DFT results

| formula | symmetry | system | measured | theory | remark | result |
|---|---|---|---|---|---|---|
| SrRu2P2 | I4/mmm, no. 139 | - | - | DFT-LDA | - | volume 17.3 Å³ per atom |
| ScHfCuZn | P4mm, no. 99 | - | - | GGA-PBEsol | - | energy of formation -0.22 eV per atom |
| AgTlGeF6 | P312, no. 149 | - | - | r²SCAN | - | lattice constant a 5.884 Å; density 5.157 g/cm³; mean distance to the nearest neighbour 1.989 Å |
| HfSn5Se12 | C2, no. 5 | - | - | HSE | doubtful: it relaxed to a cell whose proportions differ from the given one's by over 8% | energy of formation -0.52 eV per atom |
| Na2PbGeSe4 | Cm, no. 8 | - | - | r²SCAN | - | volume 25.5 Å³ per atom |
| In2BiSbS6 | Pmn21, no. 31 | +1.5% biaxial strain in the (100) plane | - | HSE | - | theoretical band gap 2.36 eV |
| zinc blende CdTe | - | +0.8% uniaxial strain along [110] | unstrained CdTe (F-43m): volume = 34.01 Å³/atom (diffraction) | r²SCAN | - | volume 35.3 Å³ per atom |
| Au3ZnAl2 | P4/mmm, no. 123 | - | - | GGA-PBEsol | - | elastic constant C33 197.5 GPa; elastic constant C44 52.15 GPa; Drude plasma energy (mean over directions) 7.539 eV; Drude plasma energy (in the basal plane) 8.112 eV; Drude plasma energy (along c) 6.238 eV; resistivity times mean free path, ρλ (mean over directions) 10.92 10⁻¹⁶ Ω m² |
| NiAs-type NbS | - | -1.5% biaxial strain in the (10-10) plane | unstrained NbS (P63/mmc): volume = 15.42 Å³/atom (diffraction) | r²SCAN | - | volume 15.4 Å³ per atom |
| In3PSb2 | P3m1, no. 156 | - | - | r²SCAN | - | lowest optical phonon at the zone centre (negative if imaginary) 32.11 cm⁻¹ |
| Cu3N | Pm-3m, no. 221 | -1.5% uniaxial strain along [111] | unstrained Cu3N (Pm-3m): volume = 13.87 Å³/atom (diffraction) | MACE-MPA-0 (machine-learned potential) | - | volume 13.8 Å³ per atom |
| LaTlOSe2 | Aem2, no. 39 | - | - | PBE0 | - | theoretical smallest direct gap 2.331 eV |
| Ca5Ga | P4/mmm, no. 123 | - | - | MACE-MPA-0 (machine-learned potential) | - | lowest optical phonon at the zone centre (negative if imaginary) 56.08 cm⁻¹ |
| RbHS | Cmcm, no. 63 | +1% biaxial strain in the (001) plane | - | SevenNet-l3i5 (machine-learned potential) | - | energy relative to the unstrained cell 0.379 meV/atom; mean in-plane stress, positive in tension 0.218 GPa |
| Cs2AgIrCl6 | P-3m1, no. 164 | - | - | M06-HF | - | theoretical smallest direct gap 9.845 eV |
| In4PN2Sb | Pm | - | - | SCAN | doubtful: it includes the strain energy of another functional's geometry | energy of formation 0.01 eV per atom |
| Zr4AlC2As | P-6m2, no. 187 | on the lattice of Zr4SnC2As | - | r²SCAN | - | density of states within about 0.2 eV of the Fermi level 0.436 states/eV per atom |
| ZrRuFeGe | F-43m, no. 216 | - | - | SevenNet-0 (machine-learned potential) | without LO-TO splitting | top optical phonon 187 cm⁻¹ |
| LaBiRuAlO6 | R3 | - | - | MACE-MPA-0 (machine-learned potential) | - | volume 12.1 Å³ per atom |
| MnRh2Ti | Fm-3m, no. 225 | on the lattice of MnRh2Ga | - | HSE | without LO-TO splitting | top optical phonon 267 cm⁻¹ |
| CrNi2Pd | P4/mmm, no. 123 | - | - | optB88-vdW | - | net moment 0.56 μB per atom |
| BaCuIn3 | I-4m2, no. 119 | - | - | r²SCAN | - | energy of formation -0.34 eV per atom |
| Ge | Cmcm | - | - | GGA-PBEsol | - | density of states within about 0.2 eV of the Fermi level 0.436 states/eV per atom; mean Fermi velocity 14.21 10⁵ m/s |
| Pt5Sn | C2/m, no. 12 | - | - | HSE | - | volume 15.8 Å³ per atom |